Computed values

GaAs (R-3m, No. 166)
functional: PBE+D3(BJ)
theoretical band gap: 0.2 eV
experiment: GaAs (F-43m): band gap 1.51 eV (77 K, photoluminescence peak)

Zr2W2C3 (R3m, No. 160), biaxial ε∥ = +0.5%, (0001) plane
functional: r²SCAN
lattice constant a: 3.181 Å
lattice constant c: 30.58 Å
density: 10.89 g/cm³
mean distance to the nearest neighbour: 2.198 Å
shortest distance from W to its first shell of neighbours: 2.112 Å
longest distance from W to its first shell of neighbours: 2.140 Å

CaZnCl4 (P2/m, No. 10)
functional: PBE+D3(BJ)
remark: without LO-TO splitting
highest zone-center phonon frequency: 286 cm⁻¹

NbVO5 (Cm, No. 8), biaxial ε∥ = +2.4%, (010) plane
functional: MACE-MPA-0 (machine-learned potential)
volume: 14 Å³ per atom

tetragonal WSi2
functional: MACE-MPA-0 (machine-learned potential)
lowest optical phonon at the zone centre (negative if imaginary): 243.3 cm⁻¹

Cd2SSe (P-4m2, No. 115), uniaxial strain ∥ [100]: +1%
functional: PBEsol+D3
energy relative to the unstrained cell: 0.358 meV/atom
uniaxial stress, positive in tension: 0.439 GPa

anti-K2NiF4-type Ca4P2O, biaxial ε∥ = +0.75%, (110) plane
functional: DFT-LDA
remark: doubtful
mean electronic relative permittivity: 8.064
long-wavelength refractive index (mean over directions): 2.840

CaSn2O3 (P4/nmm, No. 129)
functional: DFT-LDA
volume: 16 Å³ per atom

YAlN2 (I4_1/amd, No. 141)
functional: GGA-PBE
hole mass (harmonic mean over directions): 0.434 m_e

Bi3SbTe6 (Pm, No. 6)
functional: SevenNet-0+D3(BJ) (machine-learned potential)
volume: 33 Å³ per atom

Y3ScIn2N6 (Pmmm)
functional: r²SCAN
longest distance from N to its first shell of neighbours: 2.438 Å

NaBeAs (P6_3/mmc, No. 194), initial space group P63/mmc
functional: GGA-PBE
theoretical band gap: 1.3 eV